Calculated properties

HfCo2 (Fd-3m, #227) / DFT-PBEsol / volume 12.9 Å^3/atom; vs expt.: volume = 13.68 Å³/atom (diffraction)
WC-type NbN (P-6m2), at 10 GPa / DFT-PBEsol / electronic DOS in a window of about ±0.2 eV centered on the Fermi energy 0.118 states/eV per atom